When AgBiBr₆Rb₂ (P4/mmm, No. 123) is calculated with PET-OMAD-S (machine-learned potential), the G_Hill is 5.64 GPa, the E_VRH is 15.56 GPa, the C11 is 54.16 GPa, the C12 is 12.32 GPa, the C13 is 9.96 GPa and the C33 is 29.56 GPa. We ran GGA-PBE on Cu₂O₂Sr (I4₁/amd, No. 141) and found that its E_f is -1.39 eV atom⁻¹. When Mg₂N₄SiSn (I4̄, No. 82) is calculated with PBE+D3, the electron effective mass is 0.27 m_0. We ran optB88-vdW on NbS₄Ta (P6₃/mmc, No. 194) and found that its E_f is -1.28 eV atom⁻¹. When a neutral Ca vacancy in Ca6BiSiN2 (Fm-3m) (40-atom cell, from the pure elements) is calculated with GGA-PBEsol, the ΔEf is 4.00 eV. We ran GGA-PBE on the (100) surface of In4AlP5 (I-4) (13.9 Å film) and found that its mean nearest-neighbor separation is 2.495 Å, its distance between the top and bottom atomic planes of the slab is 14.06 Å and its minimum distance between any two atoms is 2.301 Å. We ran DFT-LDA on neutral Sn on the Se site (next to 3 Pt) in PtS₂Se₂Sn (P3m1, No. 156) (24-atom cell, from the pure elements) (remark: doubtful: it includes the strain energy of another functional's geometry) and found that its ΔEf is 0.84 eV. When a 2D slab of tetradymite-type Bi₂Se₂Te (2 layers) is calculated with PBEsol+D3, the electron affinity χ is 4.90 eV. We ran PET-OMat-S (machine-learned potential) on GeIrPd (Pm, No. 6) and found that its mean atomic volume is 15.4 A^3/atom. We ran PET-OMat-S (machine-learned potential) on HfLi₂O₆W (R3, No. 146) and found that its mean atomic volume is 11.0 A^3/atom. We ran r²SCAN on HfN₅Ti₄ (001) (I4/m, No. 87) (8.7 Å film) and found that its DOS within ~0.2 eV of EF is 0.442 states/eV per atom. Experiment gives bulk Ti2O3 (phase not stated) a band gap of 0.2 eV (semiconducting phase below 390 K). When Th2S3-type titanium(III) oxide (100) (7.9 Å film) is calculated with GGA-PBE, the calculated E_gap is 0.00 eV. We ran GGA-PBEsol on Cu substituting for Mg (site 1 of 2) in Mg2TiGeO6 (R3) (1 in 8) and found that its total spin magnetic moment of the cell is 1 μ_B and its largest on-site spin moment is 0.620 μ_B. When vacancy-ordered double perovskite Cl₆Rb₂W (111) (Fm3̄m, No. 225) (22.7 Å film) is calculated with GGA-PBEsol, the work function φ is 4.00 eV. As measured, undoped Si3N4 (amorphous) has a band gap of 5.0 eV (298 K). When C substituting for N in willemite-II silicon nitride (1 in 16) is calculated with HSE06@PBE, the calculated maximum bandgap in the neighbourhood of the Fermi energy is 2.400 eV, the calculated energy gap between occupied and unoccupied states is 2.259 eV, the total spin magnetic moment of the cell is 1 μ_B and the largest on-site spin moment is 0.221 μ_B. We ran r²SCAN on As₂Ga₆P₃Sb (C2, No. 5) and found that its speed of sound (longitudinal, polycrystalline) is 5.394 km s⁻¹, its polycrystalline transverse sound velocity is 3.192 km s⁻¹ and its Debye temperature (elastic) is 373.6 K. When NNbTa (P31m, No. 157) is calculated with DFT-LDA (remark: doubtful: it includes the strain energy of another functional's geometry), the E_f is -1.21 eV atom⁻¹. We ran MS2 on a neutral O interstitial in Ge₂Si (Pm, No. 6) (24-atom cell) and found that its calculated maximum bandgap in the neighbourhood of the Fermi energy is 0.675 eV and its calculated energy gap between occupied and unoccupied states is 0.675 eV. When neutral Ge on the C site (site 1 of 2) in CGe₃ (P3m1, No. 156) (32-atom cell) is calculated with GFN1-xTB (tight binding), the DOS within ~0.4 eV of EF is 0.174 states/eV per atom. We ran HSEsol on a 2D slab of Ge₂SbScSe₅ (P3m1, No. 156) (2 layers) (remark: doubtful: the step to a band edge, which was taken from another method's bands, may not hold here) and found that its work function φ is 4.13 eV. We ran r²SCAN on a film, in (100) orientation, of Fe₂Ni₃ (about 7 Å thick ({211} on the underlying cubic axes), with Pt for the outermost Ni) and found that its work function φ is 4.78 eV. We ran DFT-LDA on SbP (P21) and found that its largest normal-mode wavenumber at the simulation cell's Brillouin-zone center is 296.8 1/cm. We ran PBE0 on Mn substituting for Li in LiH (R-3m) (under -2.4% of biaxial strain in the (111) plane, 1 in 16) and found that its calculated energy gap between occupied and unoccupied states is 2.901 eV. When CdSnO3 (Pnma) is measured, the band gap is 3.0 eV (powder). We ran GGA-PBE on cadmium metastannate (C2/m, No. 12) and found that its calculated E_gap is 0.72 eV.